CoGe4NiPt2 [Pm, monoclinic] | WC | DOS within ~0.2 eV of EF: 0.383 states/eV per atom
Mg4N [Pm-3m, cubic] | r²SCAN | DOS within ~0.2 eV of EF: 0.347 states/eV per atom
NbRu2Ti [Fm-3m, cubic] | GGA-PBEsol | mean Fermi velocity ⟨vF⟩: 3.410 10⁵ m/s | direction-averaged Drude plasma frequency: 4.743 eV | direction-averaged resistivity scaling figure of merit (ρ0λ): 9.258 10⁻¹⁶ Ω m²
alpha-AgGaO2 | r²SCAN | computed smallest direct gap: 2.294 eV; vs observed: AgGaO2 (Pna21): band gap 2.19 eV (powder)
cubic PbHfO3 [Pm-3m] | GGA-PBEsol (remark: doubtful; without LO-TO splitting) | highest phonon wavenumber at q = 0 (without LO–TO splitting): 568 1/cm
ordered In0.75Ga0.25Se0.5S0.5 [P3m1, trigonal], -3.6% biaxial strain in the (0001) plane | PBE+D3(BJ) | computed band gap: 1.31 eV
Ni3O4Zn [R-3m, rhombohedral], +2% biaxial strain in the (0001) plane, other dimensions held | GGA-PBEsol | mean NN distance: 2.108 Å | shortest bond length from Ni to its first coordination sphere: 2.108 Å | longest center-to-vertex distance in the Ni coordination polyhedron: 2.108 Å
ordered Mg0.25Cd0.25Zn0.5S [P3m1, trigonal], -0.75% biaxial strain in the (0001) plane | r²SCAN | relative change in the (0001) interplanar spacing: 0.542 %
Co7Rh3 [P3m1, trigonal], +2% biaxial strain in the (0001) plane | GGA-PBEsol | length of lattice vector a: 2.615 Å | unit cell dimension c: 19.99 Å | D_calc: 10.12 g/cm^3 | mean NN distance: 2.471 Å | shortest bond length from Rh to its first coordination sphere: 2.541 Å | longest center-to-vertex distance in the Rh coordination polyhedron: 2.697 Å
SiIn [I-4m2] | LDA | ΔHf: 0.35 eV/atom
GaGe2SbTe5 [P3m1, trigonal] | LDA | ΔHf: -0.12 eV/atom
WS2, sheet, +1% uniaxial strain along a shortest lattice vector, other dimensions held | MACE-MPA-0 (machine-learned potential) | elastic strain energy: 1.294 meV atom⁻¹ | uniaxial stress (tension positive): 1.395 N/m
GaAlAs2 [Cm], +1.5% uniaxial strain along [100], other dimensions held | GFN1-xTB (tight binding) | elastic strain energy: 1.724 meV atom⁻¹ | tension-positive uniaxial stress: 1.597 GPa
LiNiO2 [Imma, orthorhombic] | GGA-PBE | ΔHf: -1.25 eV/atom; vs observed: LiNiO2 (R-3m): formation enthalpy -1.537 eV/atom (powder, 298 K, high-temperature oxide melt drop solution calorimetry)
Co4Fe3Ni2Sn3 [P-3m1, trigonal] | LDA | magnetic moment per atom: 1.11 Bohr magnetons per atom
H2ZnSO5 [P-1] | r²SCAN | conduction-band effective mass: 0.49 m_e